Task: estimate the DFT-HSE06 result for Au2 La3 [R-3c].
Answer: DOS near E_F (about ±0.2 eV) 0.981 states/eV per atom and ΔE (vs. I4/mmm phase) 52.26 meV per atom

Task: estimate the PET-OMat-S (machine-learned potential) result for Sc6 Se2 Zn1 [P-62m] (remark: without LO-TO splitting).
Answer: top zone-centre optical mode 241 cm⁻¹

Q: What does r2SCAN+rVV10 give for Ag1 Ca2 Pt4 Sb3 [P-4m2] (remark: doubtful)?
A: The DOS near E_F (about ±0.2 eV) is 0.382 states/eV per atom.

Task: estimate the DFT-r2SCAN result for Mo1 Se6 Ti3 [R-3] (in the Zr3MoSe6 lattice).
Answer: mean nearest-neighbour (NN) spacing 2.596 Å and Ti-site bond distance averaged over the first neighbor shell 2.678 Å

Task: estimate the DFT-PBEsol result for Co4 Ni3 Pd2 Pt1 [P4mm] (P = 20 GPa).
Answer: length of lattice vector a 2.527 Å, cell length c 17.28 Å, mass density 12.34 g/cc, mean nearest-neighbour (NN) spacing 2.425 Å, distance from platinum to the closest atom in its first coordination shell 2.527 Å and distance from Pt to its farthest first-shell neighbor 2.749 Å

Q: What does rev-vdW-DF2 give for F4 O1 Re1 [C2/c]?
A: The total magnetic moment per atom is 0.17 Bohr magnetons per atom.

Q: What does rVV10 give for C6H3F3 [C2/c] (at 1 GPa)?
A: The direction-averaged hole mass m_h (harmonic mean) is 3.624 m₀.

Q: What does DFT-PBEsol give for Pt2Si [P-62m] (+1.12% shear strain between [0001] and [1-100])?
A: The DOS near E_F (about ±0.2 eV) is 0.203 states/eV per atom, the strain energy E_s is 0.566 meV per atom and the tangential stress is 1.128 GPa.

Q: What does PET-OMat-S (machine-learned potential) give for O8 Sb1 Ti3 Zn2 [R-3m]?
A: The bulk elastic modulus is 129 GPa.

Q: What does DFT-r2SCAN give for Hg1 Mg2 S1 Se3 Zn1 [Cm]?
A: The conduction-band effective mass is 0.17 m₀.

Q: What does DFT-HSE06 give for Co2 Cu3 Ni2 [Imm2] (-0.5% uniaxial strain parallel to [001])?
A: The calculated energy band gap is 0.00 eV.

Q: What does DFT-HSE06 give for Cu1 Fe3 Pt4 [P4/mmm]?
A: The total magnetic moment per atom is 1.41 Bohr magnetons per atom.

Task: estimate the mBJ result for CdMg3O4 [Pmm2] (remark: doubtful).
Answer: direction-averaged hole mass m_h (harmonic mean) 2.774 m₀

Q: What does DFT-PBEsol give for Cs1 H1 P1 [P1]?
A: The Debye temperature (elastic) is 105.4 K.

Q: What does DFT-HSE06 give for HfPdAu [I4mm]?
A: The elastic modulus C13 is 119.2 GPa, the elastic modulus C33 is 305.1 GPa, the elastic modulus C44 is 74.25 GPa and the Poisson's ratio (Voigt–Reuss–Hill average) is 0.322.

Q: What does DFT-r2SCAN give for Ag1 Al1 Ru3 Ta3 [Pmm2] (in the Mo3Ru3AgAl lattice)?
A: The mean nearest-neighbour (NN) spacing is 2.474 Å and the Ta-site bond distance averaged over the first neighbor shell is 2.772 Å.

Task: estimate the DFT-PBEsol result for Cl1 F1 Yb1 [P4/nmm] (P = 12 GPa) (remark: doubtful: two programs disagree under PBEsol; 4f levels left out).
Answer: calculated energy band gap 5.17 eV

Task: estimate the SevenNet-0 (machine-learned potential) result for O1 Si1 Ti3 [Pm-3m] (remark: without LO-TO splitting).
Answer: top zone-centre optical mode 440 cm⁻¹

Q: What does WC give for Co1 Cu1 In1 [I4mm] (P = 12 GPa)?
A: The average volume per atom is 13.0 Å³/atom.

Task: estimate the DFT-HSE06 result for Cr1 Cu2 Ga1 O4 [P-3m1] (magnetic configuration: parallel).
Answer: calculated energy band gap 2.77 eV
Experiment gives CuGa0.5Cr0.5O2 (alloy, rhombohedral delafossite, R-3m) an optical gap of 3.2 eV (film, 10 K, UV-Vis transmittance).

Task: estimate the PET-OMat-S (machine-learned potential) result for As2 Co5 Y2 [P4/mmm].
Answer: isotropic shear modulus μ (Hill approximation) 60.88 GPa, polycrystalline Young's modulus (Hill) 156.1 GPa, elastic modulus C11 204.1 GPa, elastic modulus C12 58.32 GPa, elastic modulus C13 91.51 GPa and elastic modulus C33 183.6 GPa

Q: What does DFT-r2SCAN give for As1 Cu1 P1 Sr2 [Cmc2_1] (remark: without LO-TO splitting)?
A: The top zone-centre optical mode is 330 cm⁻¹.

Task: estimate the PET-OMat-S (machine-learned potential) result for Mg1 Ni2 [Pnma].
Answer: average volume per atom 12.7 Å³/atom
When Mg1 Ni2 (P63/mmc) is measured, the volume is 13.29 Å³/atom (diffraction).

Task: estimate the PET-OMat-S (machine-learned potential) result for MnSi [Pm-3m].
Answer: E_f -0.37 eV per atom
As measured, MnSi (P213) has a formation enthalpy of -58.8 kJ/mol (298 K).